EAM (force field) predicts that Ni3CuAl2 (No. 156) (-2.4% biaxial strain parallel to (11-20)) (remark: doubtful: it relaxed to a cell whose proportions differ from the given one's by over 8%) has an atomic volume of 12.4 Å^3/atom.

In the lab, C22F14 (P21/c) shows a volume of 11.07 Å³/atom (173 K, diffraction). rVV10 predicts that C22F14 (No. 14) has an atomic volume of 10.8 Å^3/atom.

DFT-PBEsol gives La5P4Sb (No. 71) an atomic volume of 28.0 Å^3/atom.

In the lab, Ag (P63/mmc) shows a volume of 18.04 Å³/atom (diffraction). MEAM (force field) gives 4H-Ag (P63/mmc) an atomic volume of 16.9 Å^3/atom.

DFT-r2SCAN gives CaInCl6 (Fm-3m) an atomic volume of 35.5 Å^3/atom.

MACE-MPA-0 (machine-learned potential) gives URhIn (No. 189) (+0.5% biaxial strain parallel to (0001)) an atomic volume of 21.0 Å^3/atom.

MACE-MPA-0 (machine-learned potential) predicts that WPd6Ga (P4/mmm) (-1% biaxial strain in the (100) plane) has an atomic volume of 15.0 Å^3/atom.

MS0 gives Rh3Cd2In (P4/mmm) an atomic volume of 16.2 Å^3/atom.

rVV10 predicts that C14H10N4Se4 (No. 2) (at 1 GPa) has an atomic volume of 11.0 Å^3/atom.

HSE06+D3 gives BSe (R-3m) (at 2 GPa) an atomic volume of 15.4 Å^3/atom.

DFT-PBEsol gives YPt3B2 (No. 191) an atomic volume of 13.8 Å^3/atom.

DFT-PBEsol predicts that In3BP3As (Amm2) has an atomic volume of 22.1 Å^3/atom.

revTPSS gives Cs2LaYO4 (No. 10) an atomic volume of 19.8 Å^3/atom.

DFT-r2SCAN predicts that Zr4Ta2SiC4 (No. 12) (at 2 GPa) has an atomic volume of 14.5 Å^3/atom.

rev-vdW-DF2 gives Bi6S2Te7 (No. 12) (-3% biaxial strain parallel to (100)) an atomic volume of 33.3 Å^3/atom.

DFT-PBEsol gives K2Au2HfTe4 (No. 21) an atomic volume of 31.0 Å^3/atom.

HISS+SOC predicts that LuRuZn4 (No. 216) has an atomic volume of 15.1 Å^3/atom.

DFT-r2SCAN predicts that InSc3N4 (No. 160) has an atomic volume of 14.8 Å^3/atom.

DFT-PBEsol gives Li3PSSe3 (No. 8) an atomic volume of 21.6 Å^3/atom.

DFT-r2SCAN predicts that HfZnBi (No. 139) has an atomic volume of 22.3 Å^3/atom.

DFT-HSE06 predicts that MoNi7 (No. 187) (+0.5% biaxial strain parallel to (0001)) has an atomic volume of 11.0 Å^3/atom.

DFT-r2SCAN predicts that PbSn2HgSe4 (No. 65) has an atomic volume of 26.8 Å^3/atom.

GFN1-xTB (tight binding) gives Pb4CdTe5 (No. 139) (+2% biaxial strain parallel to (001)) an atomic volume of 31.1 Å^3/atom.

PBEsol+D3(BJ) gives COSe (R3m) an atomic volume of 20.6 Å^3/atom.

Experimentally, Ni3As2O8 (Cmce) has a volume of 10.51 Å³/atom (diffraction). DFT-PBEsol gives Ni3As2O8 (No. 2) an atomic volume of 11.6 Å^3/atom.

PET-OMat-S (machine-learned potential) predicts that MoFeGa (No. 107) has an atomic volume of 13.4 Å^3/atom.

HISS predicts that Ni2AuZn (No. 123) (at 5 GPa) (remark: doubtful: the cell isn't fully relaxed) has an atomic volume of 13.5 Å^3/atom.

MACE-MPA-0 (machine-learned potential) predicts that Ta3HfO8 (Pmmm) has an atomic volume of 10.6 Å^3/atom.

DFT-r2SCAN predicts that BaCa3Rh6Cu2 (R3m) (-1.2% uniaxial strain along [0001]) has an atomic volume of 17.8 Å^3/atom.

PET-OMat-S (machine-learned potential) gives Sc2PSe (No. 59) an atomic volume of 19.7 Å^3/atom.

DFT-HSE06 predicts that PtI2Br (No. 15) (+2% biaxial strain parallel to (001)) has an atomic volume of 37.2 Å^3/atom.

r2SCAN+SOC predicts that Rh5Pt (No. 189) has an atomic volume of 14.0 Å^3/atom.